Calculated properties

| Formula | Space group | System | Functional | Remark | Result | measured |
|---|---|---|---|---|---|---|
| BiIrSrBaO6 | P1, no. 1 | - | PBEsol | - | volume 15 Å3/atom | - |
| MnBaPF | P4/nmm, no. 129 | - | r2SCAN | - | net magnetization 1.2 μB/atom | - |
| Zn2IrMg | I4/mmm, no. 139 | - | MS-PBEl | doubtful: it includes the strain energy of another functional's geometry | formation enthalpy -0.3 eV per atom | - |
| Al3BAsP3 | Cm, no. 8 | - | r2SCAN | - | average distance from As to the nearest atom 2.222 angstrom; average distance from P to the nearest atom 2.106 angstrom | - |
| AuW | Pm-3m, no. 221 | (110) slab, 13.6 Å film | r2SCAN | - | electronic density of states near the Fermi level (within about 0.2 eV) 0.982 states/eV per atom | - |
| GaY4Mg3 | P4/mmm, no. 123 | - | PBEsol | - | electronic density of states near the Fermi level (within about 0.4 eV) 0.907 states/eV per atom | - |
| NiPd2Pt3Co4 | P4/mmm, no. 123 | (110) slab, 3.8 Å film | PBEsol | - | WF 5.2 eV | - |
| Cr2Ir | Fd-3m | Sb substituting for Cr, 1 in 16 | HSE06 | doubtful: it includes the strain energy of another functional's geometry | substitutional energy 1.3 eV | - |
| PtK2 | Fm-3m, no. 225 | (110) slab, 10.6 Å film | HISS | - | calculated minimum direct energy gap 2.250 eV | - |
| Pd8SbP2 | C2/m, no. 12 | silver on the palladium site (site 3 of 3), 12.5% Ag | r2SCAN | - | electronic density of states near the Fermi level (within about 0.4 eV) 0.360 states/eV per atom | - |
| Al2TeSe4 | I4/m, no. 87 | - | HSE06 | - | volume 27 Å3/atom | - |
| LiO | Pnma, no. 62 | (001) slab, 15.4 Å film | r2SCAN | - | calculated minimum direct energy gap 3.016 eV | bulk LiO (P63/mmc): optical gap 3.0 eV (powder, 295 K, UV/Vis diffuse reflectance) |